{"compound": "HfSiO4", "space_group": "Fmmm", "system": "+2.4% biaxial strain in the (100) plane", "method": "GGA-PBEsol", "me* [m0]": 0.84}
{"compound": "zirconium phosphide (ZrP₂)", "space_group": "Pnma, No. 62", "system": "-1.5% uniaxial strain along [010], other dimensions held", "method": "GGA-PBEsol", "total energy per atom referenced to zero strain [meV per atom]": 2.742, "uniaxial stress (tension positive) [GPa]": -3.598}
{"compound": "ordered In₀.₅Ga₀.₅", "space_group": "I4̄m2, No. 119", "method": "WC", "theoretical energy gap [eV]": 0.00}
{"compound": "YBi₂ intermetallic", "space_group": "Cmce, No. 64", "method": "LAK", "D(E) averaged from about 0.4 eV below to about 0.4 eV above EF [states/eV per atom]": 0.359}
{"compound": "tin iodide (SnI₂)", "system": "two-dimensional (2D) nanosheet, on the lattice of GeI2", "method": "DFT-LDA", "wavenumber of the lowest-lying optical phonon at the Brillouin zone centre (negative if imaginary) [1/cm]": 76.26}
{"compound": "indium scandium oxide (InScO₃)", "space_group": "R32, No. 155", "system": "+0.75% shear strain between [1-100] and [0001]", "method": "GGA-PBEsol", "mean nearest-neighbour (NN) spacing [Å]": 2.095, "d_min(In–first shell) [Å]": 2.120, "distance from In to its farthest first-shell neighbor [Å]": 2.278}
{"compound": "lithium tin fluoride (Li₂SnF₆)", "space_group": "P3̄1m, No. 162", "system": "+1% uniaxial strain along [11-20], other dimensions held", "method": "HSE", "theoretical minimum vertical band gap [eV]": 7.337}
{"compound": "tetragonal O₃SrZr", "space_group": "I4/mcm, No. 140", "system": "+1.6% uniaxial strain along [001]", "method": "BLYP", "remark": "doubtful", "hole effective mass (harmonic mean over directions) [m0]": 2.529}
{"compound": "InBPSb", "space_group": "R3m", "method": "PBE+D3(BJ)", "hole effective mass (harmonic mean over directions) [m0]": 0.131}
{"compound": "Al2InGaSe6", "space_group": "P-3m1", "method": "PET-MAD-S 1.6 (machine-learned potential)", "bulk modulus K [GPa]": 36}
{"compound": "ordered PbS₀.₅Se₀.₅", "space_group": "R3̄m, No. 166", "method": "SevenNet-0 (machine-learned potential)", "volume [Å³ per atom]": 28.6}
{"compound": "cesium manganese oxide (Cs₂MnO₂)", "space_group": "Ibam, No. 72", "method": "r²SCAN", "maximum spin magnetic moment on a single atom [Bohr magnetons]": 4.290}
{"compound": "Si3GeO8", "space_group": "R-3", "system": "-1.5% biaxial strain in the (0001) plane", "method": "CHGNet 0.3.0 (machine-learned potential)", "volume [Å³ per atom]": 7.7}
{"compound": "Cu₅Mg₃S₇Se", "space_group": "P3m1, No. 156", "method": "MACE-MPA-0 (machine-learned potential)", "stiffness matrix element C44 [GPa]": 12.52}
{"compound": "ordered InP₀.₅As₀.₂₅Sb₀.₂₅", "space_group": "I4̄2m, No. 121", "method": "r²SCAN", "theoretical density [g cm⁻³]": 5.207, "mean nearest-neighbour (NN) spacing [Å]": 2.617, "cell length a [Å]": 6.121, "c [Å]": 24.44}
{"compound": "ordered Na₀.₅Li₀.₅TaO₃", "space_group": "R32, No. 155", "method": "MACE-MPA-0+D3(BJ) (machine-learned potential)", "volume [Å³ per atom]": 11.4}
{"compound": "LuPd₃ intermetallic", "space_group": "Pm3̄m, No. 221", "method": "revPBE", "remark": "without LO-TO splitting", "ω_max(Γ) [1/cm]": 155}
{"compound": "BO₄V", "space_group": "I4̄, No. 82", "system": "at 4 GPa", "method": "GGA-PBE", "volume [Å³ per atom]": 12.6}
{"compound": "GeIrNiSi", "space_group": "P4mm, No. 99", "method": "GGA-PBEsol", "enthalpy of formation [eV atom⁻¹]": -0.39}
{"compound": "PtCuAl₂ intermetallic", "space_group": "P3̄m1, No. 164", "method": "GGA-PBE", "wavenumber of the lowest-lying optical phonon at the Brillouin zone centre (negative if imaginary) [1/cm]": 123.4}
{"compound": "ordered Cd₀.₅Hg₀.₅S₀.₅Te₀.₅", "space_group": "P3m1, No. 156", "system": "-1.5% biaxial strain in the (0001) plane", "method": "Stillinger-Weber (force field)", "remark": "without LO-TO splitting", "ω_max(Γ) [1/cm]": 336}
{"compound": "EuB6", "space_group": "Pm-3m", "method": "HSE", "magnetic moment per atom [Bohr magnetons per atom]": 0.99, "experiment": "saturation moment per atom 1 μB (cubic hexaboride)"}
{"compound": "sodium vanadium oxide (Na₃VO₄)", "space_group": "I4̄2m, No. 121", "system": "+1.6% biaxial strain in the (001) plane", "method": "GGA-PBE", "total energy per atom referenced to zero strain [meV per atom]": 1.192, "average in-plane stress (tensile positive) [GPa]": 0.761}
{"compound": "Ga4AlN5", "space_group": "R3m", "system": "+1.12% shear strain between [1-100] and [0001]", "method": "GGA-PBEsol", "theoretical minimum vertical band gap [eV]": 2.026, "experiment": "Al0.2Ga0.8N (alloy, wurtzite, P63mc): band gap 3.88 eV (film, 295 K, optical transmission)"}